{"formula": "ordered PbS0.4Se0.4Te0.2", "sg": "R3m", "case": "+2% axial strain along [0001] at fixed cross-section", "xc": "HSE", "remark": "without LO-TO splitting", "highest phonon wavenumber at q = 0 (without LO–TO splitting) [1/cm]": 220}
{"formula": "AuNb2Ta3", "sg": "P4/mmm", "xc": "GGA-PBEsol", "bulk modulus B0 [GPa]": 204}
{"formula": "L10 AlMn", "xc": "DFT-LDA", "average DOS within approximately ±0.2 eV of the Fermi level [states/eV per atom]": 0.619, "average electron speed at the Fermi level [10⁵ m/s]": 4.440, "DOS spin polarization near EF [%]": -31.26, "largest single-site spin moment (m_max) [μB]": 2.286, "measured": "AlMn (τ, P4/mmm): ordered moment 1.94 μB (for Mn)"}
{"formula": "Ru3W", "sg": "Pmmn", "xc": "MACE-MPA-0 (machine-learned potential)", "modulus of rigidity (Hill average) [GPa]": 151.7, "Hill-averaged Young's modulus [GPa]": 397.9, "relative energy E_rel (reference: P63/mmc structure) [meV atom⁻¹]": 31.31, "νH": 0.311, "longitudinal wave speed cL in a polycrystal [km/s]": 6.296, "polycrystalline transverse sound velocity [km/s]": 3.296}
{"formula": "In2Cu3Sc2", "sg": "R-3m", "xc": "HSE", "calculated bandgap [eV]": 0.00}
{"formula": "CoMnTa4", "sg": "I422", "xc": "HSE", "lowest Γ-point phonon frequency excluding acoustic modes (imaginary reported as negative) [1/cm]": -91.21}
{"formula": "tetragonal PbTiO3", "sg": "P4mm", "case": "-3.6% uniaxial strain along [100]", "xc": "AM05", "cell volume per atom [A^3/atom]": 13.2, "measured": "unstrained PbTiO3 (P4mm): volume 12.62 Å³/atom (298 K, diffraction)"}
{"formula": "Ga2ZnAu2", "sg": "P-3m1", "case": "in the unit cell of Pt2ZnGa2", "xc": "HSE", "remark": "without LO-TO splitting", "highest phonon wavenumber at q = 0 (without LO–TO splitting) [1/cm]": 243}
{"formula": "Fe7Ga", "sg": "I4/mmm", "case": "+3% biaxial strain in the (110) plane", "xc": "MACE-MPA-0 (machine-learned potential)", "cell volume per atom [A^3/atom]": 12.4}
{"formula": "Ba2ScO3F", "sg": "P4/nmm", "case": "-2.4% uniaxial strain along [001]", "xc": "PET-OMat-S (machine-learned potential)", "lowest Γ-point phonon frequency excluding acoustic modes (imaginary reported as negative) [1/cm]": 43.70}
{"formula": "PdSnS4", "sg": "C2/m", "xc": "DD-r²SCANH", "calculated bandgap [eV]": 1.04}
{"formula": "VTaCSe2", "sg": "P3m1", "case": "-0.75% biaxial strain in the (11-20) plane", "xc": "OFR2", "average DOS within approximately ±0.2 eV of the Fermi level [states/eV per atom]": 0.227}
{"formula": "NbTaSe", "sg": "P4/nmm", "xc": "rVV10", "cell volume per atom [A^3/atom]": 19.7}
{"formula": "Zn6PbS6Se", "sg": "R3m", "xc": "TASK", "calculated bandgap [eV]": 0.70}
{"formula": "SnIn7Au2", "sg": "P1", "xc": "r²SCAN+SOC", "remark": "doubtful", "average DOS within approximately ±0.4 eV of the Fermi level [states/eV per atom]": 0.356}
{"formula": "BaIr2Pd", "sg": "R3m", "xc": "r²SCAN", "remark": "without LO-TO splitting", "highest phonon wavenumber at q = 0 (without LO–TO splitting) [1/cm]": 184}
{"formula": "ZnPtTaLi", "sg": "F-43m", "xc": "DFT-LDA", "calculated bandgap [eV]": 0.83}
{"formula": "BaNd3N", "sg": "Pm-3m", "xc": "GGA-PBEsol", "average DOS within approximately ±0.2 eV of the Fermi level [states/eV per atom]": 4.531, "DOS spin polarization near EF [%]": 73.51, "largest single-site spin moment (m_max) [μB]": 3.222}
{"formula": "AuPtRhLu", "sg": "Pmmm", "xc": "HSE", "polycrystalline transverse sound velocity [km/s]": 2.151, "Debye temperature from elastic wave velocities [K]": 278.9}
{"formula": "Sn2Co", "sg": "I4/mcm", "case": "-3% strain applied along the [110] axis", "xc": "r²SCAN", "cell length a [Å]": 6.241, "c lattice constant [Å]": 5.475, "density [g/cc]": 9.237, "mean NN distance [Å]": 2.688, "shortest bond length from Co to its first coordination sphere [Å]": 2.669, "longest center-to-vertex distance in the Co coordination polyhedron [Å]": 2.737, "measured": "unstrained Sn2Co (tI12, I4/mcm): a = 6.36 Å"}
{"formula": "BiIn2LiI6", "sg": "R3", "xc": "HSE", "calculated bandgap [eV]": 2.26}
{"formula": "AlNi5", "sg": "Cmmm", "xc": "HSE", "net magnetization [μ_B/atom]": 0.55}
{"formula": "ordered ZrTaSi0.5Ge0.5", "sg": "Imma", "xc": "HISS", "cell volume per atom [A^3/atom]": 18.2}
{"formula": "rhombohedral WS2", "case": "+4.5% (0001) biaxial strain", "xc": "GFN1-xTB (tight binding)", "remark": "doubtful: it relaxed to a cell whose proportions differ from the given one's by over 8%", "ΔE vs. the undeformed cell [meV atom⁻¹]": 47.47, "average in-plane stress (tensile positive) [GPa]": 9.332}